DFT results

| formula | symmetry | method | remark | formation energy from the elements [eV atom⁻¹] | measured |
|---|---|---|---|---|---|
| ScGaO3 | R32 | TPSS | - | -2.7 | - |
| rhombohedral ZnIn2S4 | R3m | DFT-LDA | doubtful: it includes the strain energy of another functional's geometry | -0.7 | - |
| rhombohedral Au<sub>6</sub>AsPS<sub>6</sub> | R3 | revPBE+D3(BJ) | doubtful: it includes the strain energy of another functional's geometry | -0.1 | - |
| trigonal ZrHf<sub>2</sub>S<sub>5</sub>Se | P3m1 | DFT-LDA | doubtful: it includes the strain energy of another functional's geometry | -1.7 | - |
| monoclinic ZrTaTe<sub>4</sub> | P2/m | PBE+D3(BJ) | - | -0.6 | - |
| trigonal NbBaSbO<sub>6</sub> | P312 | GGA-PBEsol | - | -2.5 | - |
| orthorhombic ReMoS<sub>4</sub> | Pmma | PBE+D3(BJ) | - | -0.7 | - |
| lautite (CuAsS) | - | GGA-PBE | doubtful: it includes the strain energy of another functional's geometry | -0.2 | formation enthalpy = -64.11 kJ/mol (298 K, EMF with Cu+ solid electrolyte) |